Formula	Space group	Method	Volume [Å³/atom]	observed
Ag$_4$LaY$_3$	P4/mmm, No. 123	DFT (r2SCAN)	25	-
ZrCo4Ga3	R-3m	DFT (r2SCAN)	13	-
Sc3AsPO	P21/m	DFT (r2SCAN)	19	-
Rb3U2PuO9	P-3m1	DFT (r2SCAN)	16	-
Ba2CeAg2Se5	C2/m	r2SCAN+rVV10	28	-
AlAu$_3$Sc	C2/m, No. 12	DFT (r2SCAN)	17	-
Fe$_2$Mo$_2$O$_7$(SeO$_3$)$_2$·H$_2$O	C2/c, No. 15	r2SCAN+U	12	volume = 12.29 Å³/atom (293 K, diffraction)
F$_{12}$RbTl$_4$	Im$\bar{3}$m, No. 229	DFT (r2SCAN)	20	-
Cl5 O1 Os1 Rb2	I4mm	r2SCAN+rVV10	26	-
O$_8$Rb$_3$Re$_2$	R$\bar{3}$m, No. 166	DFT (r2SCAN)	19	-
Mg3Pd4In2	P-3m1	DFT (r2SCAN)	17	-
IrNa$_4$O$_8$Pd$_3$	C2/m, No. 12	DFT (r2SCAN)	12	-
Li11Co2O8	Pmm2	r2SCAN+U	9	-
Sr3RhCu3	C2/m	DFT (r2SCAN)	25	-
Cu$_2$F$_5$K	C2/c, No. 15	DFT (r2SCAN)	14	-
CaFeIO$_2$	C2/m, No. 12	r2SCAN+U	21	-